With HSEsol, we obtain for neutral N_i in Ba2MgAg3Sn4 (space group #115) (30-atom supercell) a N(E) within ~0.4 eV of EF of 0.364 states/eV per atom.
With r2SCAN+SOC, we obtain for neutral Ba_Sr in Ba3Sr2Al5Sn (space group #187) (33-atom supercell) a N(E) within ~0.4 eV of EF of 0.404 states/eV per atom.
With SCAN+rVV10, we obtain for Sc4N2Se3 (space group #12) a me* of 0.79 m0.
Calculations on Cs6Y6Zn6BiSe17 (space group #38) with SOGGA yield a calculated largest energy gap near the Fermi level of 1.606 eV and a calculated HOMO-LUMO energy gap ΔEHL of 0.000 eV.
With AM05, we obtain for Ta3Mn3Co3AlGa2 (space group #44) (remark: doubtful: it includes the strain energy of another functional's geometry) an E_f of -0.35 eV per atom.
With r²SCAN, we obtain for NbRhSb(110) (space group #216) (6.5 Å thick layer) a surface energy per unit area of 1.23 J/m².
Calculations on BaCaPtAl (space group #160) with GGA-PBEsol yield a K0 of 24 GPa.
With HSEsol, we obtain for ordered Cd0.25Zn0.75O (space group #31) a calculated largest energy gap near the Fermi level of 1.935 eV and a calculated HOMO-LUMO energy gap ΔEHL of 1.935 eV. Experiment gives Cd0.25Zn0.75O (alloy, P63mc) a band gap of 2.46 eV (film, near-band-edge luminescence).
Calculations on Cs3RbGe2Cl6Br2 (space group Amm2) with GAM yield an E_f of -1.50 eV per atom.
With r2SCAN+D3(BJ), we obtain for Mg2LaAu4Zn(10-10) (space group #166) (5.2 Å thick layer) an E_vac − EF of 3.65 eV.
Calculations on Ge substituting for In in Ti3Ir4In (space group P4/mmm) (1 in 4) with r²SCAN yield a ΔE_sub of -0.11 eV.
With optPBE-vdW, we obtain for MgYPd4Sn2 (space group R-3m) (remark: doubtful: it includes the strain energy of another functional's geometry) an E_f of -0.73 eV per atom.
With vdW-DF-C09, we obtain for Co_Mn in SrMnNiAs2 (space group #119) (1 out of 5) (remark: doubtful: it includes the strain energy of another functional's geometry) a ΔE_sub of 0.16 eV.
Calculations on a neutral Hf-on-Cu antisite in Hf3AuCu2Zn3 (space group P31m) (27-atom cell) with HSE12s yield a N(E) within ~0.4 eV of EF of 0.547 states/eV per atom.
With HSE06, we obtain for neutral V_Mg (site 3 of 3) in Mg7Sb (space group #187) (48-atom supercell) (remark: doubtful) a N(E) within ~0.4 eV of EF of 0.355 states/eV per atom.
Calculations on Ti5Ni3(110) (space group #123) (10.5 Å thick layer) with HSE06 yield a calculated band gap of 0.00 eV.
Calculations on ScGeO(100) (space group #129) (5.5 Å thick layer) with r²SCAN yield a surface energy per unit area of 1.17 J/m².
With rMS-RPBEl, we obtain for a neutral Au vacancy (next to 12 Au) in NiAu7 (space group Fm-3m) (32-atom cell, Ni-rich) (remark: doubtful: it includes the strain energy of another functional's geometry) a formation enthalpy of 0.51 eV.
With HSE06, we obtain for neutral Sn_Te (next to 2 Re and 1 Sn) in Re3SnS4Te4 (space group #160) (24-atom host supercell, chemical potentials taken from the elemental phases) (remark: doubtful: it includes the strain energy of another functional's geometry) a formation enthalpy of 0.88 eV.
Calculations on a slab model of the (0001) surface of Fe2Co2Ge (~12 Å thick, indexed on the ordered crystal's axes) with GGA-PBEsol yield a N(E) within ~0.2 eV of EF of 0.627 states/eV per atom, a spin polarisation near the Fermi level of -16.21 % and a largest local spin magnetic moment μ_spin of 2.880 Bohr magnetons.
Calculations on Ge_Mo in alpha-MoO3 (25% Ge doping) with optB88-vdW yield a net spin magnetic moment per cell of 2 Bohr magnetons and a largest local spin magnetic moment μ_spin of 0.948 Bohr magnetons.
Calculations on Na_Zn in pyrite-type ZnO2 (1 out of 16) with HSE06 yield a calculated largest energy gap near the Fermi level of 4.537 eV and a calculated HOMO-LUMO energy gap ΔEHL of 0.000 eV. Measurements on ZnO2 (Pa-3) find a band gap of 4.6 eV (nanostructure, optical absorption).
Calculations on Mn4Fe3CoAl4 (space group #107) with MACE-MPA-0 (machine-learned potential) yield an E_f of -0.25 eV per atom.
Calculations on neutral V_Se in Y6Ge3Se2Te (space group #12) (36-atom host supercell, chemical potentials taken from the elemental phases) with r2SCAN+D3(BJ)-ATM yield a formation enthalpy of 5.12 eV.